Calculated properties

| Formula | Space group | Case | measured | Theory | Remark | Result |
|---|---|---|---|---|---|---|
| P₂S₆Sn₂ | Cmc2₁ | - | - | HSEsol | - | calculated VBM–CBM gap 1.50 eV |
| CNZr₂ | P6₃/mmc | - | - | r2SCAN | - | bulk modulus K 235 GPa |
| Al₄Ga₃Zn | P4/mmm | - | - | r2SCAN, from the Fermi surface | - | ⟨ħω_p⟩ 11.88 eV |
| BaLaO₆ScZr | C2/m | - | - | r2SCAN | without LO-TO splitting | highest phonon wavenumber at q = 0 (without LO–TO splitting) 752 1/cm |
| Mg₂O₇P₂ | Fdd2 | non-spin-polarized | Mg2O7P2 (P21/c): volume = 10.82 Å³/atom (296 K, diffraction) | r2SCAN+U | - | cell volume per atom 10.9 Å^3/atom |
| B₃BiC₃PdSc₂ (011̄5) surface | R3 | - | - | r2SCAN | - | surface energy per unit area 1.51 J/m^2 |
| ordered Mg₀.₂₅Zn₀.₇₅Se | I4̄2m | - | - | PBEsol, with HSE06's band energies | - | percentage of n-type resistivity due to acoustic-phonon scattering, rounded to the nearest 5% 0.00 %; momentum relaxation time τ_m of electrons 56 fs; μ_e (best axis, full e–ph matrix elements) 610 cm² V⁻¹ s⁻¹; magnitude of the Seebeck coefficient at an electron concentration of 10¹⁸ cm⁻³ in that model 220 μV K⁻¹; electron density-of-states effective mass (HSE06) 0.15 m_0; μ_e ⊥ c (tetragonal, trigonal or hexagonal) 610 cm² V⁻¹ s⁻¹ |
| Hf₂O | P3̄1m | - | - | PBEsol | - | net magnetization 0.00 Bohr magnetons per atom |
| hexagonal MnO₃Sc | - | - | ordered moment = 4 μB (hexagonal, for Mn, 4.2 K, approximate) | r2SCAN+U | - | maximum atomic magnetic moment μ_max 3.24 μB; μ_0M_s 0.28 T; energetic preference for ferromagnetism over the lowest-lying alternative ordering -61 meV per magnetic atom |
| SbSc₂Te | P6₃/mmc | - | - | r2SCAN | - | bulk modulus K 69 GPa |
| AgBa₂LaO₁₂Ti₄ | I4/mmm | - | - | HSE06 | - | enthalpy of formation -3.03 eV atom⁻¹ |
| InScSe₂ | R3̄m | - | - | r2SCAN+rVV10 | - | density 5.26 g/cm³; energy above the convex hull of competing phases 35 meV atom⁻¹; E_coh per atom 4.42 eV atom⁻¹ |
| CsMoBr4 | R3m | - | - | r2SCAN | - | maximum atomic magnetic moment μ_max 2.07 μB; μ_0M_s 0.00 T |
| GeIrMo₆ (201) surface | Pm3̄ | - | - | r2SCAN | - | work function Φ 4.35 eV |
| AgCuSiTe₃ | Cc | temperature: 600, bands: hse06, carriers: electrons, doping: 19 | - | strained cells' stresses (r2SCAN) | - | P-wave modulus (AMSET input) 78 GPa |
| Ge₄Li₅ | Amm2 | wavelength: 633, thickness: 10 | - | PBEsol, for the best-conducting or the mean polarisation | - | ħω_p of the lowest plasmon (most conductive polarisation or polarisation average) 14.60 eV |